{"formula": "disilicon carbide", "sg": "Cm, monoclinic", "case": "S_C (site 1 of 4), 1 in 12", "xc": "PBEsol", "density of states within about 0.4 eV of the Fermi level [states/eV per atom]": 0.120}
{"formula": "BaSrO2", "sg": "P4/mmm", "xc": "LDA", "shear modulus (Hill average) [GPa]": 48.72, "Young's modulus (Hill average) [GPa]": 124.4, "elastic constant C11 [GPa]": 154.6, "elastic constant C12 [GPa]": 71.48, "elastic constant C13 [GPa]": 52.28, "elastic constant C33 [GPa]": 175.4}
{"formula": "Nb2TaSe3", "sg": "R32, rhombohedral", "xc": "MS-PBEl", "volume [Å³/atom]": 17.5}
{"formula": "ZnPd9Nb2", "sg": "P4/mmm, tetragonal", "case": "Zn_Nb^0, 24-atom cell", "xc": "HSE06", "remark": "doubtful: the average over energy may be far from the value at the Fermi level itself, and can even change the other way", "density of states within about 0.4 eV of the Fermi level [states/eV per atom]": 0.300}
{"formula": "Al3MnV12", "sg": "Pmmm, orthorhombic", "case": "Vac_V^0 (site 2 of 5), 32-atom cell, from the pure elements", "xc": "PET-OMAD-S (machine-learned potential)", "defect formation energy [eV]": 1.98}
{"formula": "Cu4RuNb", "sg": "F-43m, cubic", "xc": "MVS", "density of states within about 0.4 eV of the Fermi level [states/eV per atom]": 0.575}
{"formula": "Hf5MnRh4", "sg": "P4/mmm", "case": "(110) surface, 9.0 Å film", "xc": "r2SCAN", "density of states within about 0.2 eV of the Fermi level [states/eV per atom]": 0.529, "spin polarisation near the Fermi level [%]": 1.36, "largest spin moment on one atom [μB]": 3.599}
{"formula": "InAg2Au", "sg": "P-3m1, trigonal", "case": "V_Au^0, 36-atom cell, from the pure elements", "xc": "r2SCAN", "defect formation energy [eV]": 0.87}
{"formula": "Zn5Hf4Mg", "sg": "P4/mmm, tetragonal", "case": "(110) face, 9.1 Å film", "xc": "r2SCAN", "surface energy [J/m2]": 1.65}
{"formula": "La2Pt2NiPd7", "sg": "C2/m", "xc": "r2SCAN", "volume [Å³/atom]": 18.0}
{"formula": "Y5Ge6", "sg": "Cmmm, orthorhombic", "xc": "HSE06", "energy of formation [eV/atom]": -0.88}
{"formula": "SnPdAuAg", "sg": "P3m1, trigonal", "case": "(11-20) face, 7.7 Å film", "xc": "TM", "density of states within about 0.2 eV of the Fermi level [states/eV per atom]": 0.388}
{"formula": "BiSrO2Cl", "sg": "P21/m, monoclinic", "case": "(010) face, 4.2 Å film", "xc": "r2SCAN", "surface energy [J/m2]": 0.49}
{"formula": "CoPbO6At", "sg": "P312", "case": "neutral H interstitial, 27-atom cell", "xc": "r2SCAN", "net spin moment of the cell [μB]": 1}
{"formula": "GaAl5N3As3", "sg": "P1", "xc": "PBEsol", "density of states within about 0.4 eV of the Fermi level [states/eV per atom]": 0.177}
{"formula": "Cu3Pd4Pt", "sg": "Pmma, orthorhombic", "case": "Pd_Pt^0, 32-atom cell", "xc": "r2SCAN", "density of states within about 0.4 eV of the Fermi level [states/eV per atom]": 0.869}
{"formula": "BiYLi2Te4", "sg": "P2/m, monoclinic", "case": "V_Y^0, 32-atom cell, from the pure elements", "xc": "PBEsol", "remark": "doubtful", "defect formation energy [eV]": 6.12}
{"formula": "Al5Co2Ru3", "sg": "P2/m, monoclinic", "xc": "PET-OMat-S (machine-learned potential)", "energy of formation [eV/atom]": -0.62}
{"formula": "K3H2F", "sg": "Immm, orthorhombic", "case": "Se_F, 1 in 5", "xc": "r2SCAN", "theoretical widest gap near the Fermi level [eV]": 3.657, "theoretical gap between filled and empty levels [eV]": 0.361}
{"formula": "Sn3SiGe4", "sg": "Amm2, orthorhombic", "case": "Ge_Si^0, 32-atom cell", "xc": "r2SCAN", "mean outward shift of the defect site's first shell of neighbours [Å]": 0.039, "largest shift of a host atom [Å]": 0.042}
{"formula": "ZnMg3Se4", "sg": "I-42m, tetragonal", "xc": "HSE06", "theoretical band gap [eV]": 3.28}
{"formula": "W2Mo5", "sg": "I4/mmm", "case": "neutral Mo vacancy (next to 4 Mo and 4 W), 35-atom cell, W-rich", "xc": "HSE06", "remark": "doubtful: it includes the strain energy of another functional's geometry", "defect formation energy [eV]": 3.96}
{"formula": "Ti4Co3IrAs4", "sg": "P-43m", "xc": "SevenNet-l3i5+D3(BJ) (machine-learned potential)", "volume [Å³/atom]": 15.3}
{"formula": "Co2MoTi3SiGe2", "sg": "Pm, monoclinic", "xc": "BEEF-vdW", "energy of formation [eV/atom]": -0.57}
{"formula": "MoVTi2C4", "sg": "R3m, rhombohedral", "case": "Mn_V, 1 in 4", "xc": "HISS", "density of states within about 0.4 eV of the Fermi level [states/eV per atom]": 0.179, "spin polarisation near the Fermi level [%]": 8.69, "largest spin moment on one atom [μB]": 3.233}
{"formula": "BiCd2AsO6", "sg": "Cmc21, orthorhombic", "case": "Bi_Cd^0, 40-atom cell", "xc": "HSE06", "theoretical widest gap near the Fermi level [eV]": 3.717, "theoretical gap between filled and empty levels [eV]": 0.000}
{"formula": "HgPbK2Cl6", "sg": "R3, No. 146", "case": "rubidium-on-potassium substitution (site 2 of 2), on 1 of 6 sublattice sites", "xc": "r2SCAN", "substitution energy [eV]": -0.07}
{"formula": "TaTi2Fe3As3", "sg": "Amm2", "xc": "HSE06", "energy of formation [eV/atom]": -0.21}
{"formula": "PbCdK2O4", "sg": "P2/m, monoclinic", "case": "Xe_i^0, 32-atom cell, from the pure elements", "xc": "AM05", "remark": "doubtful: it includes the strain energy of another functional's geometry", "defect formation energy [eV]": 5.57}
{"formula": "HfBaN2", "sg": "P4/nmm, tetragonal", "case": "Ti_Hf, 1 in 8", "xc": "HSE06", "theoretical widest gap near the Fermi level [eV]": 2.250, "theoretical gap between filled and empty levels [eV]": 2.250, "observed": "undoped HfBaN2 (P4/nmm): band gap 2.17 eV (polycrystal, optical absorption edge)"}
{"formula": "ZrSiP2", "sg": "Pm", "case": "Sn substituting for Si, 14.3% Sn", "xc": "HSE06", "density of states within about 0.4 eV of the Fermi level [states/eV per atom]": 0.048}
{"formula": "GaIn2Sc2N5", "sg": "Immm, orthorhombic", "case": "(010) face, 4.6 Å film", "xc": "HSE06", "ionization energy [eV]": 4.67}